- orthorhombic TiZrSi$_2$ in Pmn2$_1$, orthorhombic: PET-OMAD-S (machine-learned potential) volume per atom 15.9 Å^3/atom
- trigonal Pb$_2$GeS$_3$ in P3m1, trigonal: PBEsol volume per atom 23.3 Å^3/atom
- monoclinic B$_6$N$_5$Sb in Cm, monoclinic: GFN1-xTB (tight binding) volume per atom 7.8 Å^3/atom
- orthorhombic ZrHfSe$_4$ in Cmmm, orthorhombic, at 4 GPa: PET-MAD-S 1.6 (machine-learned potential) volume per atom 24.9 Å^3/atom
- tetragonal Al$_8$Cu$_4$La in I4/mmm, tetragonal: PBE volume per atom 15.9 Å^3/atom
- monoclinic PdTiSi$_2$ in P2$_1$/m, monoclinic: PBE volume per atom 15.2 Å^3/atom
- dhcp Au: PET-OMat-S (machine-learned potential) volume per atom 18.0 Å^3/atom [experimental value: Au (Fm-3m): volume = 16.96 Å³/atom (diffraction)]
- rhombohedral Sn$_2$CGe in R3m, rhombohedral: SevenNet-0 (machine-learned potential) (remark: doubtful: it relaxed to a cell whose proportions differ from the given one's by over 8%) volume per atom 21.5 Å^3/atom
- orthorhombic CuYLaO$_4$ in Aem2, orthorhombic, -2.4% biaxial strain in the (010) plane: PBE volume per atom 13.0 Å^3/atom
- orthorhombic Ti$_2$ZrN$_3$ in Immm, orthorhombic, -0.5% biaxial strain in the (001) plane: r2SCAN volume per atom 10.4 Å^3/atom
- monoclinic Ag$_2$Mg in C2/m, monoclinic: EAM (force field) (remark: doubtful: it relaxed to a cell whose proportions differ from the given one's by over 8%) volume per atom 18.6 Å^3/atom
- HfTi3Si4 in Pm: PET-OMAD-S (machine-learned potential) volume per atom 15.1 Å^3/atom
- orthorhombic MoTiSi$_2$ in Pmmm, orthorhombic: LDA volume per atom 13.8 Å^3/atom
- rhombohedral ZnMg$_3$Si$_2$O$_8$ in R$\bar{3}$m, rhombohedral, +1.6% biaxial strain in the (0001) plane: SevenNet-0 (machine-learned potential) volume per atom 10.0 Å^3/atom
- trigonal As$_2$AlB$_3$N$_6$ in P3m1, trigonal, at 2 GPa: r2SCAN+D3(BJ) volume per atom 10.3 Å^3/atom
- Ge2CO6 in C222, at 5 GPa: PBE volume per atom 12.8 Å^3/atom
- trigonal Se in P3$_1$21, trigonal: LDA volume per atom 22.8 Å^3/atom [experimental value: volume = 26.10 Å³/atom (diffraction)]
- trigonal Sc$_2$Ge$_2$Te$_5$ in P$\bar{3}$m1, trigonal: optB88-vdW volume per atom 29.4 Å^3/atom
- Nb8Al2C3N3 in P-3m1: PBE volume per atom 12.8 Å^3/atom
- In2GaAlN4 in #6: r2SCAN volume per atom 13.2 Å^3/atom
- rhombohedral FeIrLi$_2$O$_4$ in R$\bar{3}$m, rhombohedral, at 1.5 GPa: PBE (remark: doubtful: the run may have ended in a false, metastable or unconverged electronic or spin state) volume per atom 9.3 Å^3/atom
- hexagonal Zn$_3$Cs$_2$N$_2$S in P6/mmm, hexagonal: PBE volume per atom 30.7 Å^3/atom
- Ni3Cu3Al2 in P-4m2, -1.5% biaxial strain in the (110) plane: PBEsol volume per atom 11.2 Å^3/atom
- cubic NbZrPbNaO$_6$ in F$\bar{4}$3m, cubic: SevenNet-0 (machine-learned potential) volume per atom 14.0 Å^3/atom